## Co2Cu2In3Al3 [Pm, no. 6]
PET-OMat-S (machine-learned potential) results
energy of formation: -0.14 eV/atom

## RuNiGe2 (100) [P2_1, no. 4], 14.3 Å thick film
r²SCAN results
work function: 4.46 eV

## FeCoNi, (001) film, approximately 12 Å thick, indexed in the unit cell of the ordered structure
BLYP results
net moment: 1.69 μB/atom

## GeSi2N4 [Pm, no. 6]
GGA-PBEsol results
lattice constant a: 7.736 Å
lattice constant b: 2.965 Å
lattice constant c: 7.766 Å
β of the conventional cell: 119.7 °

## Na2BaSi4 [Ima2, no. 46], Ca_Na defect (13-fold site), 1 in every 8 substituted
GGA-PBE results
lattice constant a: 9.555 Å
lattice constant b: 18.06 Å
lattice constant c: 8.504 Å
mean distance from the doped site to its 13 nearest neighbours: 3.559 Å
change in volume per atom: -1.113 %

## stishovite (SiO2), (100) facet, 10.6 Å thick film
r²SCAN results
theoretical smallest direct gap: 5.622 eV
experiment: bulk SiO2 (P42/mnm): optical gap 8.75 eV (single crystal, 290 K, optical absorption threshold)

## LiFeAs (100) [P4/nmm, no. 129], 3.8 Å thick film
revPBE results
density of states within about 0.2 eV of the Fermi level: 0.543 states/eV per atom
spin polarisation near the Fermi level: 19.60 %
largest spin moment on one atom: 2.275 μB

## Al6P5N [P31m, no. 157]
r²SCAN results
lattice constant a: 6.456 Å
lattice constant c: 6.095 Å

## gamma-CuTi-type ZrAg (001), 6.5 Å thick film
PET-OMAD-S (machine-learned potential) results
surface energy: 2.33 J/m2

## WMoTe4 [Pmn2_1, no. 31], sheet, N = 2 layers
r²SCAN+D3(BJ) results
work function: 4.66 eV

## BN [Fmm2, no. 42], sheet, 1-layer
rev-vdW-DF2 results
mean distance to the nearest neighbour: 1.449 Å
height between the outermost atoms: 0.000 Å
lattice constant a: 2.509 Å

## ilmenite-type MgSnO3 [R-3]
r²SCAN results
energy of formation: -2.31 eV/atom

## W2MoN3 [P-62m], (10-10) surface, 17.2 Å film
r²SCAN results
theoretical band gap: 0.00 eV

## WGeSi [I4mm], (100) surface, 9.9 Å film
GGA-PBE results
density of states within about 0.2 eV of the Fermi level: 0.571 states/eV per atom

## ReTe2 (110) [Pa-3, no. 205], 9.2 Å thick film
GGA-PBEsol results
surface energy: 0.89 J/m2

## AuIn2 [Fm-3m], (110) surface, 11.8 Å film
GGA-PBE results
surface energy: 0.52 J/m2